compound & symmetry & system & theory & atomic volume [Å³ per atom] & lab value \\
\hline
Pb7 Se5 Te2 & R-3m & - & r²SCAN0+SOC & 30.4 & - \\
As2 O1 S2 & Cmc2$_1$ & - & MACE-MPA-0+D3(BJ) (machine-learned potential) & 19.1 & - \\
NbRu2Al & Fm-3m & +0.5% uniaxial strain along [111] & SevenNet-0 (machine-learned potential) & 14.9 & unstrained NbRu2Al (Fm-3m): volume 14.43 Å³/atom (diffraction) \\
As1 In3 S1 Se1 & C2 & - & r²SCAN & 23.3 & - \\
Al2 As1 In2 N2 P1 & Pmm2 & - & HISS & 17.4 & - \\
Bi1 Br2 Ca1 Cl1 Pb2 & P4/mmm & - & HISS & 34.9 & - \\
ZnCN2 & I-42d & - & PET-OMAD-S+D3(BJ) (machine-learned potential) & 12.6 & volume 13.16 Å³/atom (293 K, diffraction) \\
As2 P1 Sc6 Se3 & C2/m & - & OFR2 & 19.7 & - \\
Al1 Co1 Ru1 & Cmcm & -1.6% biaxial strain in the (001) plane & HSE12 & 12.9 & - \\
As1 Cu1 Ni1 & P4/nmm & - & HSE & 13.3 & - \\
Ca2HfTaN4 & P2/m & - & MACE-MPA-0 (machine-learned potential) & 12.7 & - \\
CaTiF5 & C2/c & - & GGA-PBEsol & 14.8 & volume 14.94 Å³/atom (293 K, diffraction) \\
Ag1 Ba2 Cu1 F2 Te2 & P-4m2 & at 1 GPa & r²SCAN & 23.6 & - \\
Al2 Te4 Zn1 & P4/nbm & - & MACE-MPA-0 (machine-learned potential) & 29.7 & - \\
Al1 Mo1 Nb1 Ti1 & P4mm & - & GGA-PBEsol & 16.1 & - \\
As1 Bi1 In2 & I-42d & - & r²SCAN+SOC & 33.2 & - \\